Crystal & Symmetry & Case & Functional & Remark & Result & observed \\
\hline
TiMnSn4 & P4/nbm & - & DFT (r2SCAN) & - & maximum local magnetic moment 3.44 μ_B; magnetisation μ_0M 0.12 T; magnitude of the spin polarization at the Fermi level 14 % & - \\
CsF4Tl3 & Cm & - & DFT (r2SCAN) & - & energy above the convex hull of competing phases 14 meV/atom & - \\
N2NdSc & R-3m & - & DFT-PBE & - & modulus of elasticity in shear 106 GPa; Young modulus 260 GPa & - \\
Ta6InSn & Pm-3 & - & DFT-PBE & - & density ρ 14.51 g/cc; energy above the convex hull of competing phases 72 meV/atom; cohesive energy per atom 6.73 eV/atom; Fermi-level density of states 1.67 per eV per atom & - \\
Al2Se3SrTe & C2 & - & HSEsol & - & average volume per atom 27.6 Å³/atom & - \\
U3Sb2As3 & P21/m & - & r²SCAN+rVV10 & - & calculated bandgap energy 0.00 eV & - \\
O7Sr3TcTi & I4mm & - & r²SCAN+U & - & average volume per atom 13.1 Å³/atom & - \\
CsPdPO4 & I4/mcm & - & r²SCAN+rVV10 & - & density ρ 3.81 g/cc; energy above the convex hull of competing phases 89 meV/atom; cohesive energy per atom 4.75 eV/atom & - \\
Co3S4 & P-3m1 & - & DFT (r2SCAN) & - & average volume per atom 15.1 Å³/atom & Co3S4 (Fd-3m): volume 14.84 Å³/atom (diffraction) \\
defect pyrochlore AgO3Sb & - & - & evGW0 & - & calculated bandgap energy 2.82 eV & band gap 2.3 eV (powder, spectroscopic ellipsometry) \\
TiIr & P4/mmm & (111) surface & DFT-PBE & - & surface energy 2.19 J m-2 & - \\
Be2Mg2N4Ti & R-3m & - & DFT (r2SCAN) & - & net spin moment 0.00 μB per atom & - \\
AgFeBr4 & P-42c & - & r²SCAN+U+rVV10 & - & density ρ 4.25 g/cc & - \\
AlFeO3 & R3c & - & r²SCAN+U & - & density ρ 4.68 g/cc; energy above the convex hull of competing phases 27 meV/atom & - \\
CsAu & P213 & - & DFT (r2SCAN) & - & density ρ 6.71 g/cc; energy above the convex hull of competing phases 79 meV/atom; cohesive energy per atom 2.34 eV/atom & CsAu (CsCl type, Pm-3m): density 7.065 g/cm³ \\
Rb2SrWO5 & Cmcm & - & DFT (r2SCAN) & - & formation energy -2.45 eV/atom & - \\
BeCuGeLi & F-43m & - & DFT (r2SCAN) & - & formation energy 0.00 eV/atom & - \\
Gd2S3-type O3Sc2 & - & - & hybrid DFT (HSE06) & - & average volume per atom 10.3 Å³/atom & O3Sc2 (Ia-3): volume 11.92 Å³/atom (diffraction) \\
PbPtCl6 & F-43m & - & hybrid DFT (HSE06) & - & calculated bandgap energy 2.92 eV & - \\
Rb2Zr2SnS6 & P-31m & no spin & DFT (r2SCAN) & - & calculated smallest valence-to-conduction band separation at the same k-point 1.61 eV & - \\
Fe5MnPt2 & P-4m2 & - & DFT (r2SCAN) & - & calculated bandgap energy 0.00 eV & - \\
CrKSe2 & R3m & - & DFT (r2SCAN) & the magnetic order is undecided & maximum local magnetic moment 3.00 μ_B; magnetisation μ_0M 0.37 T; E(lowest non-FM order) − E(FM) 0.0 meV per magnetic atom & CrKSe2 (R-3m): saturation moment per atom 0.6825 μB (in a saturating field, 2 K, vibrating-sample magnetometry) \\
GeMg2Ni3O8 & R3m & - & DFT (r2SCAN) & - & formation energy -1.76 eV/atom & - \\
BaCaPb & Pnma & - & DFT (r2SCAN) & - & density ρ 5.47 g/cc; energy above the convex hull of competing phases -54 meV/atom; cohesive energy per atom 3.10 eV/atom & - \\
CaCuP & P6_3/mmc & - & DD-r²SCANH with spin-orbit coupling & - & calculated bandgap energy 0.53 eV & CaCuP (hexagonal, planar Cu-P sheets, P63/mmc): optical gap 2.5 eV (film, optical transmission and reflection) \\
NiO4Zn3 & Pm-3m & - & DFT-PBE & - & net spin moment 0.00 μB per atom & - \\
GdKO6SrW & F-43m & - & DFT (r2SCAN) & - & maximum local magnetic moment 6.83 μ_B; magnetisation μ_0M 0.56 T; E(lowest non-FM order) − E(FM) 0.0 meV per magnetic atom & - \\
Cl2IW & Fdd2 & - & r²SCAN+U & the magnetic order is undecided & net spin moment 0.00 μB per atom & - \\
BaOS2Si & I-42m & - & DFT-PBE & - & density ρ 3.15 g/cc; energy above the convex hull of competing phases 127 meV/atom; cohesive energy per atom 5.01 eV/atom & - \\
KSe3Ta & Cmc2_1 & - & DFT (r2SCAN) & - & N(E_F) divided by the mean N(E) on the emptier side 0.21; emptier-side mean DOS ⟨N(E)⟩ 0.23 per eV per atom & - \\
Ge2Na4P3Zn3 & P3m1 & - & r²SCAN+rVV10 & - & calculated bandgap energy 0.00 eV & - \\
Br6Rb2Sn & P4/mnc & - & DFT-PBE & - & calculated bandgap energy 1.48 eV & - \\